Computed values

Task: estimate the DFT (PBEsol) result for mercury sulfide (P6$_{3}$mc, #186) (under biaxial strain of +2.25% in the (0001) plane, other dimensions fixed).
Answer: wavenumber of the lowest-lying optical phonon at the Brillouin zone centre (negative if imaginary) 22.87 cm⁻¹

Q: What does DFT (PBEsol) give for wolframite-type magnesium tungstate (-0.8% equibiaxial strain in (100))?
A: The wavenumber of the lowest-lying optical phonon at the Brillouin zone centre (negative if imaginary) is 102.5 cm⁻¹, the one-third of the trace of the high-frequency dielectric tensor is 4.431 and the n$_{avg}$ (long-wavelength limit, mean over directions) is 2.105.
Measurements on unstrained MgWO4 (P2/c) find a refractive index of 1.988 (at 633 nm, least principal value, prism coupler).

Task: estimate the PET-OMAD-S (machine-learned potential) result for a 2D sheet of InScSTe$_{2}$.
Answer: wavenumber of the lowest-lying optical phonon at the Brillouin zone centre (negative if imaginary) 27.67 cm⁻¹

Q: What does DFT (PBE) give for a sheet of GaP?
A: The wavenumber of the lowest-lying optical phonon at the Brillouin zone centre (negative if imaginary) is -92.13 cm⁻¹.

Task: estimate the DFT-LDA result for rutile vanadium dioxide (P4$_{2}$/mnm, #136).
Answer: wavenumber of the lowest-lying optical phonon at the Brillouin zone centre (negative if imaginary) -144.5 cm⁻¹

Q: What does PET-OMat-S (machine-learned potential) give for Pt$_{3}$Cu$_{3}$Al$_{2}$ (R$\bar{3}$m, #166)?
A: The wavenumber of the lowest-lying optical phonon at the Brillouin zone centre (negative if imaginary) is 38.59 cm⁻¹.

Q: What does EAM (force field) give for Mo$_{6}$AgPt (Pm$\bar{3}$, #200)?
A: The wavenumber of the lowest-lying optical phonon at the Brillouin zone centre (negative if imaginary) is 100.1 cm⁻¹.

Task: estimate the DFT (PBEsol) result for InAlN$_{2}$ (P3m1, #156) (under uniaxial strain of +1% in the [0001] direction).
Answer: wavenumber of the lowest-lying optical phonon at the Brillouin zone centre (negative if imaginary) 142.1 cm⁻¹

Task: estimate the SevenNet-0 (machine-learned potential) result for Mg3Cu5O8 (Pm).
Answer: wavenumber of the lowest-lying optical phonon at the Brillouin zone centre (negative if imaginary) 46.23 cm⁻¹

Task: estimate the EAM (force field) result for WMo (Cmme, #67) (+0.8% equibiaxial strain in (001)).
Answer: wavenumber of the lowest-lying optical phonon at the Brillouin zone centre (negative if imaginary) 103.5 cm⁻¹

Q: What does RPBE+U give for strontium titanate (P4mm, #99) (with the lattice vectors of BaTiO$_{3}$)?
A: The wavenumber of the lowest-lying optical phonon at the Brillouin zone centre (negative if imaginary) is 96.68 cm⁻¹, the one-third of the trace of the high-frequency dielectric tensor is 4.827, the n$_{avg}$ (long-wavelength limit, mean over directions) is 2.197 and the linear birefringence (e-ray index minus o-ray index) is -0.133.
As measured, unstrained SrTiO3 (Pm-3m) has a refractive index of 2.49 (average index, visible). As measured, unstrained SrTiO3 (cubic perovskite, Pm-3m) has an electronic permittivity of 5.1 (single crystal, ellipsometry). As measured, unstrained SrTiO3 (phase not stated) has a size of the birefringence of 0.0024 (single crystal, fully 18O-substituted, approximate low-temperature maximum, under 1.40 kV/cm along [110], rotating analyzer).

Q: What does DFT (PBEsol) give for Pb$_{3}$Si$_{5}$ (Amm2, #38) (with the lattice vectors of Sn$_{3}$Si$_{5}$)?
A: The wavenumber of the lowest-lying optical phonon at the Brillouin zone centre (negative if imaginary) is -39.42 cm⁻¹.

Q: What does PET-OMAD-S (machine-learned potential) give for Cu3Hg3P4 (P-43m)?
A: The wavenumber of the lowest-lying optical phonon at the Brillouin zone centre (negative if imaginary) is -84.73 cm⁻¹.

Task: estimate the DFT (PBE) result for PbSrSn2O6 (I-42m).
Answer: wavenumber of the lowest-lying optical phonon at the Brillouin zone centre (negative if imaginary) -99.66 cm⁻¹

Q: What does SevenNet-0 (machine-learned potential) give for Pt$_{5}$Ge$_{2}$Si$_{3}$ (P4/mmm, #123) (remark: doubtful: it relaxed to a cell whose proportions differ from the given one's by over 8%)?
A: The wavenumber of the lowest-lying optical phonon at the Brillouin zone centre (negative if imaginary) is -77.31 cm⁻¹.

Q: What does r2SCAN meta-GGA give for WMoN$_{2}$ (Pmm2, #25) (under uniaxial strain of +0.75% in the [010] direction)?
A: The wavenumber of the lowest-lying optical phonon at the Brillouin zone centre (negative if imaginary) is 95.71 cm⁻¹.

Q: What does MACE-MPA-0+D3(BJ) (machine-learned potential) give for Y$_{2}$MgZrO$_{6}$ (P2$_{1}$/c, #14)?
A: The wavenumber of the lowest-lying optical phonon at the Brillouin zone centre (negative if imaginary) is 93.71 cm⁻¹.

Task: estimate the DFT (PBE) result for MgZnO2 (R-3m) (-2.4% biaxial strain in the (0001) plane).
Answer: wavenumber of the lowest-lying optical phonon at the Brillouin zone centre (negative if imaginary) 161.8 cm⁻¹, one-third of the trace of the high-frequency dielectric tensor 3.986, n$_{avg}$ (long-wavelength limit, mean over directions) 1.996 and linear birefringence (e-ray index minus o-ray index) 0.010

Task: estimate the DFT-LDA result for alpha-zirconium (-3.6% equibiaxial strain in (0001)).
Answer: wavenumber of the lowest-lying optical phonon at the Brillouin zone centre (negative if imaginary) 27.06 cm⁻¹

Q: What does DFT (PBEsol) give for SnSi$_{5}$ (I$\bar{4}$m2, #119)?
A: The wavenumber of the lowest-lying optical phonon at the Brillouin zone centre (negative if imaginary) is 80.26 cm⁻¹.

Task: estimate the PBE+D3(BJ) result for HfTaSe$_{4}$ (P2/m, #10) (+2.4% equibiaxial strain in (100)).
Answer: wavenumber of the lowest-lying optical phonon at the Brillouin zone centre (negative if imaginary) 71.46 cm⁻¹

Task: estimate the MACE-MPA-0 (machine-learned potential) result for SnSiO$_{4}$ (R$\bar{3}$m, #166).
Answer: wavenumber of the lowest-lying optical phonon at the Brillouin zone centre (negative if imaginary) -234.1 cm⁻¹

Q: What does DFT (PBEsol) give for SnSi$_{3}$O$_{8}$ (Fmm2, #42)?
A: The wavenumber of the lowest-lying optical phonon at the Brillouin zone centre (negative if imaginary) is -127.3 cm⁻¹, the one-third of the trace of the high-frequency dielectric tensor is 2.140 and the n$_{avg}$ (long-wavelength limit, mean over directions) is 1.463.

Task: estimate the optB88-vdW result for boron nitride (P$\bar{6}$m2, #187) (under biaxial strain of +3% in the (0001) plane, other dimensions fixed).
Answer: wavenumber of the lowest-lying optical phonon at the Brillouin zone centre (negative if imaginary) 64.30 cm⁻¹